First-principles data

When ordered HfS₀.₅SeTe₀.₅ (P3m1, trigonal) (30% unlike-species pairs, P3m1 ordering) is calculated with PBE+D3(BJ), the atomic volume is 24.6 Å^3/atom. We ran DFT-PBE on Cu₉InSnSb (P4mm, tetragonal) and found that its atomic volume is 14.7 Å^3/atom. When zinc-blende FeN (F-43m) is calculated with DFT-PBEsol, the lattice parameter along the a axis is 4.175 Å, the ρ is 6.375 g cm⁻³, the average nearest-neighbor distance is 1.808 Å, the shortest Fe–neighbor distance in the first coordination shell is 1.808 Å and the maximum distance from Fe to its first-shell neighbors is 1.808 Å. In experiments on it, a = 4.33 Å (γ″, zincblende). We ran PBEsol+D3 on C (Fd-3m) (-1% biaxial strain in the (001) plane) and found that its hole effective mass m_h* harmonically averaged over directions is 0.341 m0. Measurements on C (diamond, Fd-3m) find a hole mass of 1.1 m_e (single crystal, effective mass from Hall data, natural p-type, Hall measurements). We ran DFT-PBEsol on Ge₆TeSe₅ (Cm, monoclinic) (uniaxial [001] strain of -1.2%) and found that its computed band gap E_g is 0.19 eV. When YSc₂InN₄ (I-4m2, tetragonal) (uniaxial [110] strain of -3%) is calculated with DFT-PBEsol, the atomic volume is 12.2 Å^3/atom. When barium zirconate (BaZrO₃) (Cmmm, orthorhombic) (using the PbZrO₃ cell parameters) is calculated with HSE06@PBE, the computed band gap E_g is 4.90 eV. Experiment gives unstrained BaZrO3 (Pm-3m) a band gap of 4.97 eV (powder, 295 K, diffuse reflectance). We ran DFT-PBEsol on ordered Ba₀.₅Sr₀.₅TiO₃ (P4mm, tetragonal) (biaxially strained by -2% in the (110) plane) and found that its lattice parameter along the a axis is 3.914 Å, its lattice parameter c is 7.785 Å, its ρ is 5.805 g cm⁻³, its average nearest-neighbor distance is 2.097 Å, its shortest O–neighbor distance in the first coordination shell is 1.908 Å and its maximum distance from O to its first-shell neighbors is 1.980 Å. We ran PET-OMat-S (machine-learned potential) on Ru2Co3Cu5 (P-6m2) (+1% biaxial strain in the (10-10) plane) and found that its elastic strain energy is 2.239 meV/atom and its mean in-plane stress (negative in compression) is 2.913 GPa. When ordered Sr₀.₅Ca₀.₅O (P-6m2, hexagonal) (using the BaCaO₂ cell parameters) is calculated with DFT-PBEsol, the average nearest-neighbor distance is 2.551 Å and the average distance from the Sr site to its 6 nearest neighbors is 2.607 Å. When Co₂NiSi₆ (Immm, orthorhombic) is calculated with DFT-PBE, the D(E) averaged from about 0.2 eV below to about 0.2 eV above E_F is 0.222 states/eV per atom. We ran DFT-PBEsol on ordered Hf₀.₅Ti₀.₅C (P4/mmm, tetragonal) and found that its atomic volume is 11.2 Å^3/atom. We ran DFT-r2SCAN on SrTaNb₂C₆ (Cm, monoclinic) (-3.6% (010) biaxial strain, out-of-plane dimension fixed) and found that its D(E) averaged from about 0.2 eV below to about 0.2 eV above E_F is 0.357 states/eV per atom. We ran DFT (LDA) on InBN₂ (Cm, monoclinic) (+3% uniaxial deformation along [010], cell otherwise fixed) and found that its computed band gap E_g is 0.28 eV. When Ba3B2N4 (P212121) (+2.4% biaxial strain in the (001) plane) is calculated with PBE0@PBE, the computed band gap E_g is 4.37 eV. We ran PET-MAD-S 1.6 (machine-learned potential) on HfZrSiTa (Pm) and found that its G_Hill is 46.53 GPa, its VRH-averaged elastic modulus E is 124.8 GPa, its ν_H is 0.341, its longitudinal sound speed in the polycrystalline material is 4.316 km/s, its polycrystalline transverse sound velocity is 2.118 km/s and its θ_D from the mean sound velocity is 264.6 K.